Computed values

AlN in P42/mnm, No. 136, under uniaxial strain of -3% in the [110] direction
functional: HSE06
calculated VBM–CBM gap: 5.3 eV
experimental value: unstrained AlN (phase not stated): band gap = 6.2 eV (extrapolated to 0 K, Varshni fit)

Li3AgCl4 in I-42m
functional: PBEsol+D3(BJ)
calculated VBM–CBM gap: 3.4 eV

TiZrSSe3 in P3m1, No. 156, lattice parameters set to TiMoSSe3 values
functional: HSE06+D3(BJ)
calculated VBM–CBM gap: 0.0 eV

In2PSb in I-42d, No. 122
functional: RS-DDH
calculated VBM–CBM gap: 0.5 eV

Ta3TiW4 in Cmmm, No. 65
functional: r2SCAN+D3(BJ)-ATM
calculated VBM–CBM gap: 0.0 eV

MoZn3Ga3 in R-3m
functional: HSE06
calculated VBM–CBM gap: 0.0 eV

SrMgTe2 in R-3m
functional: WC
calculated VBM–CBM gap: 1.7 eV

RbScSe2 in P-3m1
functional: QSGW
calculated VBM–CBM gap: 3.3 eV

SnS in P3m1
functional: HSE06
calculated VBM–CBM gap: 0.7 eV
experimental value: SnS (orthorhombic distorted rocksalt): band gap = 1.1 eV

W2Al2S5O3 in P1
functional: HSEsol
remark: doubtful
calculated VBM–CBM gap: 0.4 eV

Ba2Ag2AsBi in P-6m2, No. 187
functional: PBEsol
calculated VBM–CBM gap: 0.0 eV

Ca3CoC4 in C2/m
functional: PBEsol+DMFT
calculated VBM–CBM gap: 0.0 eV

Si5C in P-6m2, No. 187, uniaxially strained by -3% along [1-100], zero transverse strain
functional: HSE06
calculated VBM–CBM gap: 0.0 eV

Fe6SnGe in P4/mmm, No. 123, lattice parameters set to Fe6AlGe values
functional: vdW-DF-cx+SOC
calculated VBM–CBM gap: 0.0 eV

RuNiCu in P4mm, No. 99, lattice parameters set to CoNiCu values
functional: HSE06
calculated VBM–CBM gap: 0.0 eV

ZrSe2S6 in C2/m, No. 12
functional: r2SCAN+SOC
calculated VBM–CBM gap: 0.9 eV

YSc2InN4 in I4/mmm, No. 139, under uniaxial strain of -1% in the [110] direction
functional: HSE06
calculated VBM–CBM gap: 1.6 eV

NaLiSrSiO4 in I-4, No. 82, -3% (001) biaxial strain
functional: HSE06
calculated VBM–CBM gap: 6.5 eV

LiLuS2 in P-3m1
functional: HSE06
calculated VBM–CBM gap: 3.0 eV

SnSi9 in R3m, No. 160
functional: HSEsol
calculated VBM–CBM gap: 0.3 eV

chalcopyrite MgSiAs2, -3% (110) biaxial strain, out-of-plane dimension fixed
functional: LDA
calculated VBM–CBM gap: 0.8 eV
experimental value: unstrained MgSiAs2 (I-42d): optical gap = 1.83 eV (at an unstated temperature)

PtPd5 in P-6m2, No. 187
functional: HSE06
calculated VBM–CBM gap: 0.0 eV

GaAl2P3 in Imm2, No. 44
functional: revM06
calculated VBM–CBM gap: 3.5 eV

Li5HBr3F in Cm, No. 8
functional: RS-DDH
calculated VBM–CBM gap: 6.7 eV